DFT results

PET-OMat-S (machine-learned potential) gives stannite Cu2HgSnSe4 (space group I-42m, tetragonal) a V/N of 25 Å³ per atom. Experimentally, it has a volume of 24.25 Å³/atom (diffraction).

PET-OMat-S (machine-learned potential) predicts that Cu1 Hf1 O4 Sr1 (space group I4mm, tetragonal) (P = 10 GPa) has a V/N of 12 Å³ per atom.

DFT (PBE) predicts that MgCdS2 (space group R-3m) (-1.5% biaxial strain in the (0001) plane) has a V/N of 19 Å³ per atom.

MACE-MPA-0 (machine-learned potential) predicts that zinc indate (ZnIn2O4) (space group Pnma, orthorhombic) (uniaxial strain ε = -1.2% along [100]) has a V/N of 14 Å³ per atom.

DFT-LDA predicts that Mn1 O7 Sb2 Zn1 (space group C2, monoclinic) (uniaxial strain ε = +1.6% along [010]) has a V/N of 14 Å³ per atom.

MACE-MPA-0 (machine-learned potential) predicts that C2 V1 W1 (space group Pmm2, orthorhombic) has a V/N of 10 Å³ per atom.

PET-MAD-S 1.6 (machine-learned potential) gives Cd1 Se3 Zn2 (space group Cc, monoclinic) a V/N of 25 Å³ per atom.

PBE+rVV10L predicts that Ba2 O6 Ta1 Zr1 (space group P4/mmm, tetragonal) has a V/N of 14 Å³ per atom.

SevenNet-0 (machine-learned potential) gives B1 In1 P2 (space group P-4m2, tetragonal) (biaxially strained by +1% in the (001) plane) a V/N of 18 Å³ per atom.

DFT (PBEsol) gives Al1 Cu2 Ni1 (space group R-3m, rhombohedral) a V/N of 12 Å³ per atom.

DFT (PBE) predicts that ordered In0.25Ga0.25Al0.5N (space group P-42m, tetragonal) has a V/N of 12 Å³ per atom.

CHGNet 0.3.0 (machine-learned potential) gives As1 Ga3 Sb2 (space group P3m1, trigonal) (biaxially strained by +2% in the (0001) plane) a V/N of 28 Å³ per atom.

SevenNet-l3i5+D3(BJ) (machine-learned potential) gives O8 Sn3 Ti1 (space group Immm, orthorhombic) a V/N of 12 Å³ per atom.

MACE-MPA-0 (machine-learned potential) predicts that ordered Ir2Si0.5Ge0.5 (space group P-6m2, hexagonal) has a V/N of 14 Å³ per atom.

PET-OMat-S (machine-learned potential) gives Co1 Cu1 (space group P-6m2, hexagonal) (uniaxial strain ε = -0.8% along [11-20]) a V/N of 11 Å³ per atom.

DFT (PBEsol) gives InSb (space group Immm) (-1% biaxial strain in the (100) plane) a V/N of 26 Å³ per atom. Measurements on unstrained InSb (F-43m) find a volume of 33.98 Å³/atom (diffraction).